r2SCAN predicts that tetragonal Bi2IrAlO6 (space group P4/mmm) has a density of states within about 0.2 eV of the Fermi level of 0.196 states/eV per atom.
PBE+D2 predicts that cubic TiMo6Al (space group Pm-3) has a density of states within about 0.2 eV of the Fermi level of 0.720 states/eV per atom.
LAK predicts that L12 PtCu3 has a density of states within about 0.2 eV of the Fermi level of 0.388 states/eV per atom.
B3LYP predicts that tetragonal Pb2SnTiO6 (space group P4mm) has a calculated smallest direct gap of 3.623 eV.
PET-OMat-S (machine-learned potential) predicts that orthorhombic Co3Cu3Ni2 (space group Pmm2) has a formation energy of 0.10 eV/atom.
PBEsol gives orthorhombic In3P2As (space group Imm2) a volume of 26.3 Å³/atom.
rev-vdW-DF2 gives h-boron nitride (space group P6_3/mmc) (remark: doubtful) a hole mass (harmonic mean over directions) of 0.938 m_e.
PBE gives tetragonal ordered PbHf0.5Ti0.5O3 (space group P4mm) (pressure: 10 GPa) a lattice constant a of 3.980 Å, a lattice constant c of 8.102 Å, a density of 9.535 g/cm³, a mean distance to the nearest neighbour of 2.073 Å, a shortest distance from Hf to its first shell of neighbours of 1.976 Å and a longest distance from Hf to its first shell of neighbours of 2.017 Å.
PBE gives monoclinic La4Y2O9 (space group C2/m) (under biaxial strain of +1.6% in the (001) plane) a longest distance from La to its first shell of neighbours of 2.748 Å and a strain normal to the (001) plane of -2.198 %.
PET-OMat-S (machine-learned potential) gives SnGe3 (space group P3m1) a volume of 27.1 Å³/atom.
PBE+U gives K2Mn3PdO6 (space group R-3m) a volume of 17.6 Å³/atom.
MACE-MPA-0 (machine-learned potential) gives orthorhombic Ba3HfSn2O9 (space group Cmmm) a volume of 14.7 Å³/atom.
PBEsol predicts that GaAlB2N4 (space group P3m1) (-1.5% biaxial strain in the (0001) plane) has a calculated band gap of 2.48 eV.
MS2 predicts that RuC2 (space group Pmmn) has a density of states within about 0.4 eV of the Fermi level of 0.592 states/eV per atom.
r2SCAN gives monoclinic SnSi6C3 (space group Cm) (pressure: 3 GPa) a density of states within about 0.2 eV of the Fermi level of 0.192 states/eV per atom.
PBEsol gives tetragonal LiBiHf2O6 (space group I-42m) (pressure: 4 GPa) a change in volume of -2.418 %.
HSE06 predicts that tetragonal GeGa2Te4 (space group I-4m2) (using the GeSc2Te4 cell parameters) has a calculated band gap of 0.00 eV.
revPBE+D3(BJ) predicts that Zn2GeSiN4 (space group Pc) (+3% biaxial strain in the (010) plane, other dimensions held) has an electron effective mass of 0.24 m_e.
PBE gives orthorhombic ordered In0.25Ga0.75As0.5Sb0.5 (space group Cmm2) (under biaxial strain of -1% in the (001) plane) a longest distance from In to its first shell of neighbours of 2.784 Å and a strain normal to the (001) plane of 0.896 %.
PBEsol predicts that wurtzite cadmium monoxide (space group P6_3mc) ((0001) biaxial strain, ε_∥ = +2%, ε_⊥ = 0) has a lowest optical phonon at the zone centre (negative if imaginary) of 60.03 cm⁻¹.
PBE predicts that RuS2 (space group P-3m1) has a magnetic moment of 0.18 μB/atom.
PET-OMat-S (machine-learned potential) gives orthorhombic Fe3Co3Ni2 (space group Pmmm) a lowest optical phonon at the zone centre (negative if imaginary) of 136.4 cm⁻¹.
PBEsol predicts that wurtzite cadmium(II) telluride (ε = +1.5% along [1-100], all other strain components zero) has a mean distance to the nearest neighbour of 2.814 Å, a shortest distance from Te to its first shell of neighbours of 2.814 Å and a longest distance from Te to its first shell of neighbours of 2.820 Å.
PBE+SOC gives cubic Cs2HgSe (space group Fm-3m) a calculated smallest direct gap of 1.843 eV.
MS2 gives orthorhombic InGaNSb (space group Pmc2_1) a density of states within about 0.2 eV of the Fermi level of 0.113 states/eV per atom.
TPSS predicts that tetragonal ordered Na0.5Li0.5Cl (space group P4/mmm) has an electron effective mass of 0.44 m_e.
rev-vdW-DF2 predicts that tetragonal nickelous oxide (space group P4/nmm) has an elastic constant C33 of 54.14 GPa, an elastic constant C44 of 0.38 GPa and a Poisson's ratio (Hill average) of 0.349. Experimentally, NiO (R-3m) has a Poisson's ratio of 0.28 (single crystal, 298 K, Voigt-Reuss-Hill average of measured pseudocubic elastic constants).
PET-OMat-S (machine-learned potential) predicts that cubic tungsten(VI) sulfide (space group Pm-3m) has an energy relative to the P6/mmm structure of 43.75 meV/atom.
PBE gives tetragonal In2YAlN4 (space group I-42m) a calculated smallest direct gap of 1.377 eV.
PBEsol predicts that rhombohedral CaRu2SnO6 (space group R32) has a density of states within about 0.2 eV of the Fermi level of 0.742 states/eV per atom, a spin polarisation near the Fermi level of -19.36 % and a largest spin moment on one atom of 0.619 μB.
vdW-DF-cx predicts that Cs5NaSe3 (space group P-62m) has a formation energy of -1.18 eV/atom.
PBEsol gives rhombohedral B5N3Sb2 (space group R3m) a volume of 10.3 Å³/atom.